Computed values

Cd4As2I3 (space group Pa-3); HSE06+D3; a 12.881 Å [measured: a = 12.993 Å (single crystal, X-ray diffraction)]
cerium rhodium arsenide CeRhAs (space group No. 62); PBE+D3; a 7.081 Å; unit-cell parameter b 4.348 Å; c lattice constant 7.409 Å [measured: a = 7.535, b = 4.308, c = 7.365 Å (on the paper's own axes)]
orthorhombic barium bromide; DFT (PBEsol); a 8.153 Å; unit-cell parameter b 4.902 Å; c lattice constant 9.830 Å [measured: a = 8.276, b = 4.956, c = 9.919 Å (diffraction, on the paper's own axes)]
Na₆Si₃OS₈ (space group No. 14); r2SCAN0; a 6.784 Å; unit-cell parameter b 14.287 Å; c lattice constant 17.446 Å; β angle 112.15 degrees
Rb₂Zn₃(SeO₃)₄ (space group No. 14); LAK; a 14.240 Å; unit-cell parameter b 6.998 Å; c lattice constant 14.813 Å; β angle 94.43 degrees
Nb₃Au intermetallic (space group No. 223); SCAN; a 5.193 Å [measured: a = 5.21 Å (A15)]
Cs2HgSe2 (space group Pbam); B3LYP; a 8.633 Å; unit-cell parameter b 10.786 Å; c lattice constant 4.954 Å [measured: a = 8.185, b = 10.33, c = 4.711 Å (single crystal, 100 K, single-crystal X-ray diffraction, on the paper's own axes)]
RuGa₂ intermetallic (space group No. 70); OFR2; a 4.713 Å; unit-cell parameter b 8.173 Å; c lattice constant 8.661 Å [measured: a = 8.19, c = 8.712 Å (orthorhombic TiSi2 type, ceramic, powder XRD, on the paper's own axes)]